First-principles data

| formula | symmetry | case | functional | remark | result | measured |
|---|---|---|---|---|---|---|
| NiAgCuIn | Pmmm | on the lattice of PtAgCuIn | AM05 | - | calculated band gap 0.00 eV | - |
| Rb5PF2 | P4/mmm | - | PBE+D3(BJ) | - | volume 34.6 Å³ per atom | - |
| HgTe | P3221 | -1% biaxial strain in the (0001) plane | DFT (PBE) | - | calculated band gap 0.59 eV | unstrained HgTe (F-43m): band gap 0 eV (a semimetal, at an unstated temperature) |
| CaF2-type CoSi2 | - | +0.8% biaxial strain in the (110) plane | PET-MAD-S 1.6 (machine-learned potential) | without LO-TO splitting | highest zone-center phonon frequency 309 cm⁻¹ | - |
| ZrS2 | - | sheet | DFT (PBEsol) | - | calculated band gap 1.03 eV | - |
| zincblende AlP | - | -1.6% biaxial strain in the (111) plane | MACE-MPA-0 (machine-learned potential) | - | energy relative to the unstrained cell 6.768 meV/atom; mean in-plane stress, positive in tension -3.331 GPa | - |
| Mn3PtN | P-4m2 | -3.6% biaxial strain in the (001) plane | PET-OMat-S (machine-learned potential) | doubtful | volume 12.0 Å³ per atom | unstrained Mn3PtN (Pm-3m): volume 12.53 Å³/atom (diffraction) |
| Li2Au2Sn2Sb3As | Fmm2 | - | DFT (PBE) | - | density 6.745 g/cm³; mean distance to the nearest neighbour 2.707 Å; lattice constant a 9.341 Å; lattice constant b 9.605 Å; lattice constant c 11.91 Å; mean distance from the Au site to its 6 nearest neighbours 2.792 Å | - |
| Li3PO4 | Pmn2_1 | on the lattice of Li3VO4 | DFT (r2SCAN) | - | calculated smallest direct gap 6.188 eV | unstrained Li3PO4 (γ, Pnma): band gap 8.0 eV (single crystal) |
| MoReTe4 | P-6m2 | at 1.5 GPa | PBE+D3(BJ) | - | volume 23.1 Å³ per atom | - |
| BaCaTi2O6 | P4/mmm | +1.6% uniaxial strain along [110] | DFT (r2SCAN) | doubtful | hole mass (harmonic mean over directions) 1.294 m_e | - |
| Cd3Se2Te | P3m1 | +3% biaxial strain in the (0001) plane, other dimensions held | B3LYP | - | calculated band gap 1.09 eV | - |
| Mn2IrPd | C2/m | +2% biaxial strain in the (001) plane, other dimensions held | DFT (PBEsol) | - | density of states within about 0.4 eV of the Fermi level 0.953 states/eV per atom; largest spin moment on one atom 3.221 μB; energy relative to the unstrained cell 12.70 meV/atom; mean in-plane stress, positive in tension 7.350 GPa | - |
| Be3Mg | P-6m2 | - | DFT (LDA) | - | density of states within about 0.2 eV of the Fermi level 0.114 states/eV per atom | - |
| CdSSe4 | Pmn2_1 | - | DFT (PBEsol) | - | volume 32.6 Å³ per atom | - |
| Mg2SSe | P4/mmm | +0.75% uniaxial strain along [110] | DFT (PBEsol) | - | volume 18.9 Å³ per atom | - |